Calculated properties

6H-SiC (P63mc), started as P63mc by GGA-PBEsol → Hill shear modulus 184.8 GPa, E_Hill 434.4 GPa, elastic tensor component C11 493.1 GPa, elastic tensor component C12 116.9 GPa, elastic tensor component C13 60.91 GPa [measured: shear modulus 183 GPa (α (mainly 6H), ceramic, pressureless sintered with B, residual graphite, density 3.163 g/cm3, ultrasonic wave speeds), Young's modulus 450 GPa (6H, approximate value), C11 501 GPa (6-layer polytype, single crystal, 300 K), C12 111 GPa (6-layer polytype, single crystal, 300 K), C13 52 GPa (6H)]
InTe (I4/mcm) by GGA-PBEsol → Hill shear modulus 16.85 GPa, E_Hill 41.62 GPa, elastic tensor component C11 40.27 GPa, elastic tensor component C12 11.62 GPa, elastic tensor component C13 19.89 GPa, elastic tensor component C33 62.00 GPa
beta-mercuric sulfide by PET-OMat-S (machine-learned potential) → Hill shear modulus 17.30 GPa, E_Hill 46.21 GPa, elastic tensor component C11 59.50 GPa, elastic tensor component C12 40.67 GPa, elastic tensor component C44 25.96 GPa, Poisson's ratio (Voigt–Reuss–Hill average) 0.336 [measured: C11 81.3 GPa (cubic), C12 62.2 GPa (cubic), C44 26.4 GPa (β, 300 K)]
hafnium dioxide (Pa-3, No. 205) by GGA-PBEsol → Hill shear modulus 104.4 GPa, E_Hill 275.0 GPa, elastic tensor component C11 408.3 GPa, elastic tensor component C12 171.1 GPa, elastic tensor component C44 95.91 GPa [measured: HfO2 (P21/c): shear modulus 109.2 GPa (powder, sonic resonance at room temperature), Young's modulus 283.6 GPa (powder, sonic resonance at room temperature)]
Mg3CdZn2O6 (P3m1) by MACE-MPA-0 (machine-learned potential) → Hill shear modulus 36.57 GPa, E_Hill 98.88 GPa, elastic tensor component C11 162.8 GPa, elastic tensor component C12 88.90 GPa, elastic tensor component C13 81.17 GPa, elastic tensor component C33 172.3 GPa
inverse perovskite Sc₃InC by GGA-PBEsol → Hill shear modulus 88.91 GPa, E_Hill 208.6 GPa, elastic tensor component C11 233.8 GPa, elastic tensor component C12 42.65 GPa, elastic tensor component C44 84.72 GPa, Poisson's ratio (Voigt–Reuss–Hill average) 0.173
hafnium tungsten selenide HfWSe₈ (P422, No. 89) by MACE-MPA-0 (machine-learned potential) → Hill shear modulus 30.07 GPa, E_Hill 73.24 GPa, elastic tensor component C11 94.20 GPa, elastic tensor component C12 26.66 GPa, elastic tensor component C13 6.63 GPa, elastic tensor component C33 120.9 GPa
Rb3K3Ag2O2 (P-4m2) by SevenNet-0 (machine-learned potential) → Hill shear modulus 10.64 GPa, E_Hill 26.98 GPa, elastic tensor component C11 35.98 GPa, elastic tensor component C12 10.90 GPa, elastic tensor component C13 11.10 GPa, elastic tensor component C33 36.18 GPa